Calculations on RbK₂Bi (space group Fm-3m) with evGW0@r2SCAN yield a calculated largest gap near EF of 0.886 eV and a calculated HOMO-LUMO energy gap ΔEHL of 0.886 eV.
With HSE, we obtain for the point defect Pb_Al in WAl₁₂ (space group Im-3) (1 of 24 replaced) a density of states within about 0.4 eV of the Fermi energy of 0.253 states/eV per atom.
With r²SCAN, we obtain for MnCoPd₂Ni₆ (space group C2) a net magnetic moment μ of 1.06 Bohr magnetons per atom.
Calculations on the point defect Br_Te (site 4 of 5) in MgCdZn₃Te₅ (space group Imm2) (with 20% bromine) with HSE yield a calculated largest gap near EF of 1.500 eV and a calculated HOMO-LUMO energy gap ΔEHL of 0.000 eV.
Calculations on Nb₃WSeTe₇ (space group Cm) with rVV10 yield a density of states within about 0.4 eV of the Fermi energy of 0.656 states/eV per atom.
Calculations on elemental lead (Pb) (space group I4₁/amd) with MS2 yield a density of states within about 0.4 eV of the Fermi energy of 0.549 states/eV per atom.
Calculations on a two-dimensional crystal of CuC₄NH₃I (space group P-1) (1 monolayer) with HSE06+D3 yield a calculated direct band gap of 1.781 eV. In the lab, bulk CuC4NH3I (P-1) shows a band gap of 2.28 eV (powder, diffuse reflectance).
With r²SCAN, we obtain for Hf₂Ti₂Al₃ (space group Cmmm) a density of states within about 0.4 eV of the Fermi energy of 0.542 states/eV per atom.